Calculated properties

Compound, Symmetry, Case, Method, Remark, Result, experimental value
RbCl, R-3m, "sulfur substitutional on chlorine (S_Cl), +1% biaxial strain in the (111) plane, 1/16 doping", DFT (PBE), doubtful, highest spin moment of any atom 0.787 μB, -
GaAl3As4, P2/m, "neutral aluminum-on-gallium antisite (Al_Ga), 32 atoms/cell", DFT (PBE), -, average displacement of first-nearest-neighbor atoms away from the defect site -0.027 Å; largest host-atom relaxation distance 0.045 Å, -
HfPt2SSe5, Cm, -, PET-OMat-S+D3(BJ) (machine-learned potential), -, B0 43 GPa, -
CdAs2O6, P-31m, "(11-20) surface, 4.9 Å film", DFT (PBE), -, E_vac − E_VBM 7.6 eV, -
orthorhombic OsB2, Pmmn, -, DFT (PBE), -, E_form -0.2 eV per atom, -
HfTiSi4, Pm, -, DFT-LDA, -, electronic density of states near the Fermi level (within about 0.4 eV) 0.294 states/eV per atom, -
TaC, -, "(110) film, t ≈ 9 Å, outermost Ta atoms replaced with Hf", r2SCAN meta-GGA, -, electronic density of states near the Fermi level (within about 0.2 eV) 0.335 states/eV per atom, -
Sc2Al, P63/mmc, "gallium substitutional on aluminum (Ga_Al), 1/12 substitution", DFT (PBE), doubtful, electronic density of states near the Fermi level (within about 0.4 eV) 1.061 states/eV per atom, -
La2YScO6, Cm, "(010) slab, thickness t = 5.6 Å", DFT-LDA, -, E_vac − E_VBM 4.2 eV, -
WS2, P63/mmc, "sheet, thickness of 2 layers", HSE06@PBE, -, electron affinity (EA) 3.6 eV, "WS2 (R3m): electron affinity 3.62 eV (film, 1 layer, inverse photoemission with UPS)"
MnFePtNi, P4mm, "(110) slab, thickness t = 5.7 Å", DFT (PBEsol), -, theoretical band-gap energy 0.0 eV, -
BN, P-6m2, -, DFT-LDA, -, theoretical band-gap energy 4.2 eV, optical gap 6.04 eV (deep-UV cryogenic micro-photoluminescence of the exciton)
t-Te, -, "neutral native tellurium interstitial (Te_i), 27-atom cell, chemical potentials of the pure elements", PBE+rVV10L, doubtful: it includes the strain energy of another functional's geometry, formation energy 2.6 eV, -
Sb4Se2STe3, C2/m, -, SevenNet-l3i5 (machine-learned potential), -, volume per atom 31 Å3/atom, -
MgAl2N2, R-3m, "(11-20) slab, thickness t = 7.6 Å", DFT-LDA, -, E_vac − E_VBM 4.1 eV, -
MoW2N3, R32, -, PET-MAD-S 1.6 (machine-learned potential), -, modulus of rigidity (Hill average) 128.2 GPa; Hill-averaged Young's modulus 339.9 GPa; elastic constant C11 507.0 GPa; elastic constant C12 199.5 GPa; elastic constant C13 227.9 GPa; elastic constant C33 603.3 GPa, -